Formula, Symmetry, System, Functional, Remark, Result, expt.
orthorhombic Hg2Cd2SeTe3, Fmm2, -, DFT-LDA, doubtful: it includes the strain energy of another functional's geometry, E_form -0.25 eV atom⁻¹, -
rhombohedral Li2CdZnP2, R3m, -, GGA-PBEsol, -, E_form -0.49 eV atom⁻¹, -
NiWO4, P2/c, +3% biaxial strain in the (100) plane, GGA-PBEsol, not the ground state, lowest zone-centre optic mode frequency (negative when imaginary) 89.15 cm-1, -
CsKNa2C4, Pmm2, -, PET-OMat-S (machine-learned potential), -, transverse wave speed cT in a polycrystalline solid 1.821 km/s; elastic-constant Debye temperature TD 215.4 K, -
MgZr3N, Pmmm, -, r2SCAN+rVV10, -, theoretical VBM–CBM gap 0.00 eV, -
Cr3Si-type Nb3Rh, -, -, optPBE-vdW, -, E_form -0.28 eV atom⁻¹, -
MoCu2Al, P4/mmm, -, LAK, -, cell volume per atom 13.8 A^3/atom, -
Y3Ag4InS8, C2/m, -, HSE, -, theoretical VBM–CBM gap 2.03 eV, -
tetragonal FeNiSi2, P4/mmm, -, MACE-MPA-0 (machine-learned potential), without LO-TO splitting, highest Γ-point phonon frequency 366 cm-1, -
monoclinic SrAuO2, C2/m, -, r²SCAN, -, lowest zone-centre optic mode frequency (negative when imaginary) 61.07 cm-1; orientation-averaged phonon thermal conductivity at 300 K 6.000 W/m-K; average lattice thermal conductivity of the isotopically pure crystal at 300 K 6.021 W/m-K, -
Ca6InGaO2, Fm-3m, -, r²SCAN, doubtful: the cell and its end members may not have kept one structure, formation energy referenced to the Pm-3m phases of Ca3InO and Ca3GaO 2.677 meV/atom, -
Au2Mn, C2/m, -, HSE, -, DOS within ~0.4 eV of EF 0.305 states/eV per atom; spin polarization P close to the Fermi level -17.15 %; largest atomic spin magnetic moment 4.441 μB, "Au2Mn (I4/mmm): ordered moment 3.6 μB (powder, for Mn, 0 K, neutron diffraction)"
tetragonal Li3PS4, I-42m, on the lattice of Li3PSe4, HISS, -, theoretical VBM–CBM gap 4.48 eV, -
In2GaAs2Sb, P-3m1, +1.12% shear strain between [0001] and [1-100], HISS+SOC, -, DOS within ~0.2 eV of EF 0.409 states/eV per atom, -
tetragonal GeSi2, I-4m2, -1% biaxial strain in the (001) plane, DFT-LDA, -, cell volume per atom 20.4 A^3/atom, -
Cs2RbI3, P-3m1, on the lattice of Cs2RbBr3, AM05, -, theoretical VBM–CBM gap 4.31 eV, -